According to LDA, Mg2CuO3 (space group P-3m1) has a magnetization M of 0.2 Bohr magnetons per atom.
According to LDA, CrN (space group I4/mmm) has a magnetization M of 0.0 Bohr magnetons per atom.
According to SCAN, Hf2ZrVO8 (space group Cmmm) has a magnetization M of 0.1 Bohr magnetons per atom.
According to LDA, NbReS4 (space group P-6m2) has a magnetization M of 0.0 Bohr magnetons per atom.
According to PBEsol, VNbO4 (space group Cmmm) (+2% isotropic strain within the (010) plane) has a magnetization M of 0.3 Bohr magnetons per atom.
At the PBEsol level, PtPdNi2 (space group C2/m) (under uniaxial strain of +1% in the [100] direction) shows a magnetization M of 0.5 Bohr magnetons per atom.
According to revPBE, NiCoO2 (space group R-3m) (constrained to the PtCoO2 lattice) has a magnetization M of 0.2 Bohr magnetons per atom.
At the r2SCAN level, Fe3Ni5 (space group Pmm2) shows a magnetization M of 1.5 Bohr magnetons per atom.
According to vdW-DF-cx, MoCrTe4 (space group P-6m2) ([11-20], [1-100] shear strain component = +2.25%) has a magnetization M of 0.3 Bohr magnetons per atom.
In experiments on ZnCr2S4 (Fd-3m), the saturation moment per atom is 0.8571 μB (single crystal, in a saturating field, 1.5 K, pulsed-field magnetisation). At the PBE level, spinel ZnCr2S4 (space group Fd-3m) (spins ferromagnetic) shows a magnetization M of 0.9 Bohr magnetons per atom.
At the PBE+U level, GdCoSn4 (space group Pmma) shows a magnetization M of 1.2 Bohr magnetons per atom.
At the r2SCAN level, Sr3ReCrO7 (space group I4mm) shows a magnetization M of 0.0 Bohr magnetons per atom.
At the WC level, FePt2Ni (space group P2/m) shows a magnetization M of 1.1 Bohr magnetons per atom.
Experimentally, FeF2 (amorphous) has a saturation moment per atom of 1.3 μB (film, approximate; saturated at high field, below 21 K, magnetization). According to PBEsol+U, FeF2 (space group P42/mnm) (constrained to the CoF2 lattice) has a magnetization M of 1.3 Bohr magnetons per atom.
At the PBEsol level, VPtTe4 (space group P2/m) (under 6 GPa) shows a magnetization M of 0.3 Bohr magnetons per atom.
According to PBE+U, Ca2MnB6O12 (space group R-3) has a magnetization M of 0.2 Bohr magnetons per atom.
According to TPSS, AlVO2Se2 (space group Cmmm) (constrained to the AlTaO2Se2 lattice) has a magnetization M of 0.2 Bohr magnetons per atom.
At the LDA (VWN) level, PdCuNiSn (space group F-43m) (constrained to the AgCuNiSn lattice) shows a magnetization M of 0.0 Bohr magnetons per atom.
According to PBE, CaMnN2 (space group P63/mmc) (AFM, alternating (10-10) planes) has a magnetization M of 0.0 Bohr magnetons per atom.
According to PBE, CoCdO3 (space group R-3) has a magnetization M of 0.2 Bohr magnetons per atom.
According to optB88-vdW, FeVS2Se2 (space group P-6m2) has a magnetization M of 0.3 Bohr magnetons per atom.
According to LDA, CrVS4 (space group P-6m2) ([11-20], [0001] shear strain component = +2.25%) has a magnetization M of 0.0 Bohr magnetons per atom.
At the PBE+U level, KCr4Ni3O12 (space group Im-3) shows a magnetization M of 0.7 Bohr magnetons per atom.
According to HSE06, MnNiP2S6 (space group C2) (+2.4% isotropic strain within the (001) plane) has a magnetization M of 0.3 Bohr magnetons per atom.
At the LDA level, CoAgCu2 (space group Pmm2) (ε = +1.6% along [001], all other strain components zero) shows a magnetization M of 0.4 Bohr magnetons per atom.
At the rSCAN level, Fe2Co2Pd (space group I4mm) shows a magnetization M of 1.9 Bohr magnetons per atom.
According to r2SCAN, ReFe3Ge8 (space group C222) has a magnetization M of 0.4 Bohr magnetons per atom.
According to PBEsol, HfNbCrN3 (space group P3m1) (ε = +2% along [0001], all other strain components zero) has a magnetization M of 0.4 Bohr magnetons per atom.
According to PBE+U, LiFeSbO4 (space group Imma) has a magnetization M of 0.0 Bohr magnetons per atom.
According to PBE+U, Rb2Li3MnO4 (space group Ibam) has a magnetization M of 0.4 Bohr magnetons per atom.
At the r2SCAN level, Ca2NiAl3O8 (space group P21) shows a magnetization M of 0.2 Bohr magnetons per atom.
At the PBE level, B2 MnPd (under uniaxial strain of +2% in the [001] direction) shows a magnetization M of 0.0 Bohr magnetons per atom.